First-principles data

Crystal	Symmetry	Case	Method	Remark	Result	observed
B2 AlRu	-	-	DFT-PBEsol	-	volume 13 Å³ per atom	volume 13.39 Å³/atom (diffraction)
In7P2As2Sb3	I-4m2	neutral As vacancy, 28-atom cell, from the pure elements	r2SCAN+SOC	doubtful: it includes the strain energy of another functional's geometry	defect formation energy 2.2 eV	-
intermetallic HfCu2	P6/mmm	(10-11) facet, 15.6 Å thick	DFT-r2SCAN	-	surface energy σ 1.8 J m-2	-
antiperovskite PdCo3N	-	H_i× defect, 35-atom simulation cell	DFT-r2SCAN	-	D(E) averaged from about 0.4 eV below to about 0.4 eV above EF 0.619 states/eV per atom; spin polarization near EF -74.89 %; total spin moment per cell 38.38 Bohr magnetons; largest on-site spin moment 1.783 Bohr magnetons	-
bismuth selenide BiSe2	C2/m	-	HSE06+D3	-	volume 28 Å³ per atom	-
intermetallic TaNbW4Mo2	P-4m2	Zr_W defect (site 1 of 3), dopant: Zr, 6.25%	DFT-r2SCAN	-	D(E) averaged from about 0.4 eV below to about 0.4 eV above EF 0.474 states/eV per atom	-
hR24-WB3	-	-	DFT-r2SCAN	-	ΔHf -0.3 eV/atom	-
lanthanum manganese ruthenium phosphide LaMnRuP2	I-4m2	(100) facet, 4.0 Å thick	DFT-PBEsol	-	electron work function 3.8 eV	-
intermetallic BaZn5	Cmcm	La_Ba defect, on 1 of 4 sublattice sites	DFT-PBEsol	-	D(E) averaged from about 0.4 eV below to about 0.4 eV above EF 0.379 states/eV per atom	-
Bi2OS2	C2/m	two-dimensional crystal, layer number N = 1	r2SCAN+D3(BJ)	-	cleavage energy 0.5 J m-2	-
BaSeS	Cmcm	two-dimensional crystal, N = 2 layers	HLE17	-	IP 6.0 eV	-
alpha-AuTi	-	-	DFT-PBEsol	-	volume 16 Å³ per atom	AuTi (Pm-3m): volume 17.23 Å³/atom (diffraction)
NiAs-type SnAu	-	Si_Au defect, on 1 of 16 sublattice sites	DFT-PBEsol	-	ΔE_sub 1.0 eV	-
Sn3S4Se2	P3m1	-	r2SCAN+D3(BJ)	-	theoretical width of the largest electronic gap close to EF 1.201 eV; theoretical E_gap (HOMO-LUMO) 1.201 eV	-
Sc3Te2Se2	C2/m	-	r2SCAN+SOC	-	D(E) averaged from about 0.2 eV below to about 0.2 eV above EF 0.341 states/eV per atom	-
YSbS3	P2_1/m	-	HISS	-	theoretical band gap 1.6 eV	-
intermetallic ScPtAgZn	-	(110) slab, approximately 9 Å thick, with Cd on the outermost Ag sites	DFT-PBEsol	doubtful	D(E) averaged from about 0.2 eV below to about 0.2 eV above EF 0.626 states/eV per atom	-
LaPtPdIn	P-6m2	Au substituting for Pt, 1 in 8	BLYP	doubtful: it includes the strain energy of another functional's geometry	ΔE_sub 0.5 eV	-
Zn3S2Se	P3m1	(11-20) facet, 5.8 Å thick	HSE06@PBE	-	theoretical band gap 3.4 eV	-
intermetallic Mg3Y3RhPd2	P31m	B_i× defect, relative to the pure elements, supercell of 27 atoms	DFT-HSE06	doubtful: it includes the strain energy of another functional's geometry	defect formation energy 1.2 eV	-
intermetallic CrPtNi3	C2/m	(100) facet, 12.7 Å thick	WC	-	theoretical band gap 0.0 eV	-
Mg4CdTe5	R3m	-	DFT-HSE06	-	a 7.940 Å; b 4.584 Å; c 18.87 Å	-
intermetallic MnFeAl2	I-4m2	(100) facet, 7.2 Å thick	DFT-PBEsol	-	average nearest-neighbour interatomic distance 2.522 Å; slab thickness between the outermost nuclei 5.502 Å; min. internuclear distance 2.449 Å	-
Ca2CdSb2	Cmc21	(100) surface, 9.2 Å film	DFT (LDA)	doubtful: it includes the strain energy of another functional's geometry	surface energy σ 0.9 J m-2	-
intermetallic Au3In2Bi2	C2/m	(110) facet, 8.1 Å thick	DFT-PBEsol	-	theoretical band gap 0.0 eV	-
intermetallic Sc4AgZn5	P4/mmm	-	MACE-MPA-0 (machine-learned potential)	-	wavenumber of the lowest-lying optical phonon at the Brillouin zone centre (negative if imaginary) 57.10 cm^-1	-
intermetallic Ni3Cu	Imm2	(100) facet, 6.1 Å thick	DFT-r2SCAN	-	net magnetic moment μ 0.5 μB per atom	-
LaYRu2Zn	Imm2	neutral Ru-on-La antisite, 30-atom cell, from the pure elements	MACE-MPA-0 (machine-learned potential)	-	defect formation energy 2.7 eV	-
intermetallic FeRhCo2	I-4m2	(100) facet, 7.2 Å thick	DFT-HSE06	-	electron work function 4.3 eV	-
magnesium cobalt gallium carbide MgCo6GaC2	Fm-3m	Co_Mg× defect, 40-atom simulation cell	optB86b-vdW	doubtful	total spin moment per cell 8.341 Bohr magnetons	-
NiZnAs	P4/nmm	neutral Ni interstitial, 24-atom cell	HSEsol	-	D(E) averaged from about 0.4 eV below to about 0.4 eV above EF 0.302 states/eV per atom	-
ordered InP0.625As0.375	Cm	Ga_In defect (site 4 of 6), dopant: Ga, 6.25%	N12-SX	-	theoretical width of the largest electronic gap close to EF 1.155 eV; theoretical E_gap (HOMO-LUMO) 1.155 eV	-